scheelite-type BaMoO4 [I41/a], +1.6% uniaxial strain along [100] by SevenNet-0 (machine-learned potential) → mean atomic volume 17.6 Å³ per atom [measured: unstrained BaMoO4 (I41/a): volume 16.67 Å³/atom (298 K, diffraction)]
MgZnO2 [No. 187], at a pressure of 8 GPa by rigid-ion Morse (force field) → mean atomic volume 10.5 Å³ per atom
Zn4Hf4BiSb3 [No. 107] by HSE06 → mean atomic volume 21.5 Å³ per atom
BaPdCdGa [No. 160], ε_[0001] = -1%, uniaxial by PBEsol → mean atomic volume 25.4 Å³ per atom
SiGe [P-6m2] by PET-MAD-S 1.6 (machine-learned potential) → mean atomic volume 21.4 Å³ per atom
CaTi2O4 [No. 63] by HISS → mean atomic volume 10.6 Å³ per atom [measured: volume 10.87 Å³/atom (diffraction)]
MgLa2O4 [No. 64] by PBEsol → mean atomic volume 13.5 Å³ per atom
Cu2ZnZrS2Te2 [No. 42], at a pressure of 4 GPa by r²SCAN → mean atomic volume 21.6 Å³ per atom